Within DFT (r2SCAN), Ti3Cu2Al in Pmmn is found to have a volume of 15 Å³/atom.

Pb3SeTe2 in P-3m1 was studied in AM05, where its volume equals 32 Å³/atom.

4H-BaRuO3 (+1% biaxial strain in the (0001) plane) was studied in DFT (PBEsol), where its volume equals 13 Å³/atom. In the lab, unstrained BaRuO3 (R-3m) shows a volume of 13.78 Å³/atom (diffraction).

Within DFT (PBEsol), monoclinic Hf2TaNi2Si3 in Cm (-0.8% biaxial strain in the (001) plane) is found to have a volume of 14 Å³/atom.

trigonal Cd4S2SeTe in P3m1 was studied in DFT (PBE), where its volume equals 29 Å³/atom.

Within DFT (PBEsol), MgCdZnO3 in P3m1 is found to have a volume of 13 Å³/atom.

Within r²SCAN+D3(BJ), tetragonal CuSn3O4 in P4mm (+1.6% biaxial strain in the (001) plane) is found to have a volume of 17 Å³/atom.

hexagonal WMoS4 in P-6m2 (at 4 GPa) was studied in PBE+D3(BJ), where its volume equals 16 Å³/atom.

Within DFT (r2SCAN), β-HGaO2 is found to have a volume of 8 Å³/atom. Experimentally, HGaO2 (Pnma) has a volume of 8.21 Å³/atom (303 K, diffraction).

orthorhombic Pb2ZrSnO6 in Pmm2 (+1.5% uniaxial strain along [100]) was studied in DFT (r2SCAN), where its volume equals 14 Å³/atom.

Within MACE-MPA-0+D3(BJ) (machine-learned potential), cubic Ba2ZrSnO6 in Fm-3m is found to have a volume of 15 Å³/atom.

tetragonal MnCo4Ni3 in P-4m2 (-1.6% biaxial strain in the (100) plane) was studied in MEAM (force field), where its volume equals 11 Å³/atom.